Simulation summary

plattnerite (lead(IV) oxide), (100) in-plane biaxial strain of -1.2% by LDA => atomic volume 13.7 Å3/atom [expt.: unstrained PbO2 (P42/mnm): volume 13.87 Å³/atom (diffraction)]
Ga₂In₃P₄As [Imm2, orthorhombic] by GGA-PBEsol => atomic volume 23.7 Å3/atom
NaBeP [P63/mmc] by r²SCAN => atomic volume 17.1 Å3/atom
strontia [P6₃/mmc, hexagonal] by r²SCAN => atomic volume 17.0 Å3/atom [expt.: SrO (Fm-3m): volume 17.01 Å³/atom (diffraction)]
ZnCd₃O₄ [P-43m, cubic] by HISS => atomic volume 14.8 Å3/atom
iron digermanide [I4/mcm, tetragonal], (110) in-plane biaxial strain of +2.4% by HSEsol => atomic volume 14.9 Å3/atom
NiPt₂Fe [C2/m, monoclinic] by HISS (remark: doubtful: it relaxed to a cell whose proportions differ from the given one's by over 8%) => atomic volume 14.1 Å3/atom
Ti₂GeAsTe₂ [P-4m2, tetragonal] by LDA => atomic volume 20.0 Å3/atom
WHfGe₂Si₂ [P4mm, tetragonal] by r²SCAN => atomic volume 15.4 Å3/atom
CeOHI [R-3m, rhombohedral] by rVV10 => atomic volume 19.1 Å3/atom
quicklime [P6₃mc, hexagonal] by r²SCAN => atomic volume 17.6 Å3/atom [expt.: CaO (Fm-3m): volume 13.92 Å³/atom (300 K, diffraction)]
Ta₄V [R-3m, rhombohedral] by GGA-PBEsol => atomic volume 16.8 Å3/atom
Rh₃FeMn₂Zr₆ [Cmmm, orthorhombic] by AM05 => atomic volume 16.3 Å3/atom
Cd4Zn3S5Te2 [R3m], -0.5% biaxial strain in the (0001) plane by r²SCAN+rVV10 => atomic volume 24.8 Å3/atom
ZnAgSb [P4/nmm] by HSE => atomic volume 20.8 Å3/atom
rock-salt SrSe [Fm-3m], -2.4% biaxial strain in the (001) plane by PET-MAD-S 1.6 (machine-learned potential) => atomic volume 29.6 Å3/atom [expt.: unstrained SrSe (Fm-3m): volume 30.23 Å³/atom (diffraction)]
strontium aluminum tantalate [P4/mmm, tetragonal] by MACE-MPA-0 (machine-learned potential) => atomic volume 12.4 Å3/atom
CdO [Fm-3m] by PET-OMAD-S (machine-learned potential) => atomic volume 13.0 Å3/atom [expt.: volume 12.94 Å³/atom (diffraction)]
AuAg₃Se₂ [R32, rhombohedral], under uniaxial strain of -2% in the [11-20] direction by r²SCAN+SOC => atomic volume 22.2 Å3/atom [expt.: unstrained AuAg3Se2 (I4132): volume 20.52 Å³/atom (diffraction)]
Cs2MoOF5 [I4mm] by LDA => atomic volume 18.2 Å3/atom
SnTlCsF₆ [P312, trigonal] by r²SCAN => atomic volume 23.4 Å3/atom
LiNaSe₂ [P-6m2, hexagonal] by LDA => atomic volume 21.1 Å3/atom
L12 Ir₃V by HSE => atomic volume 13.7 Å3/atom [expt.: volume 13.85 Å³/atom (diffraction)]
AlGa₄P₂As₃ [R3m, rhombohedral], (0001) in-plane biaxial strain of -3% by r²SCAN => atomic volume 20.8 Å3/atom